Mg2As2O7 (P-1)
functional: rSCAN
volume: 12 Å³ per atom
lab value: Mg2As2O7 (C2/m): volume 11.77 Å³/atom (diffraction)

BaSrCaFeO6 (F-43m)
functional: PBEsol
bulk modulus B: 123 GPa

In2TeS (Ima2)
functional: PBEsol
enthalpy of formation: -0.3 eV per atom

CuAlF4 (P-43m), at 4 GPa
functional: PBEsol
volume: 13 Å³ per atom

h-BN (P63/mmc), -3.6% uniaxial strain along [1-100]
functional: rSCAN
mh* (harmonic average over directions): 1.652 m_0

C8H6O4 (P-1), at 1 GPa
functional: PBEsol0
theoretical direct gap Eg,dir: 4.337 eV

AgAlS2 (P3m1)
functional: PBEsol
bulk modulus B: 88 GPa

C4H6Te4 (P21/c)
functional: r2SCAN+D3(BJ)
density ρ: 4.425 g cm⁻³
⟨dNN⟩: 1.417 angstrom
a: 3.481 angstrom
b-axis length: 13.58 angstrom
lattice parameter c: 9.034 angstrom
β (conventional cell): 97.15 °

Ni5Cu7 (Cmmm)
functional: r2SCAN
remark: doubtful
G_Hill: 73.50 GPa
polycrystalline Young's modulus (Hill): 194.9 GPa
νH: 0.326
vL (polycrystal): 5.531 km s⁻¹
vt (polycrystal): 2.811 km s⁻¹
elastic-constant Debye temperature TD: 421.9 K

3R-CuInO2, +3.38% shear strain between [0001] and [11-20]
functional: B3PW91
theoretical direct gap Eg,dir: 2.904 eV

TiNb4Mo (F-43m)
functional: r2SCAN
νH: 0.375
vL (polycrystal): 5.446 km s⁻¹
vt (polycrystal): 2.436 km s⁻¹
elastic-constant Debye temperature TD: 311.4 K

C16H6N4O4 (P2_1), at 4.5 GPa
functional: HSE06+D3(BJ)
theoretical direct gap Eg,dir: 2.063 eV

TaNbSi3C5 (P3m1), +2% uniaxial strain along [1-100]
functional: PBEsol+SOC
average DOS within approximately ±0.2 eV of the Fermi level: 0.327 states/eV per atom

TaAsP (P2/c), -1.6% uniaxial strain along [010]
functional: r2SCAN
longest P bond length in the first coordination shell: 2.971 angstrom
mean lateral strain ε_lat: 0.286 %

C26H34N4 (P-1), at 2 GPa
functional: r2SCAN+D3(BJ)
me*: 1.69 m_0

La2Cd6SiGe (Amm2)
functional: r2SCAN+SOC
remark: doubtful: it includes the strain energy of another functional's geometry
enthalpy of formation: -0.4 eV per atom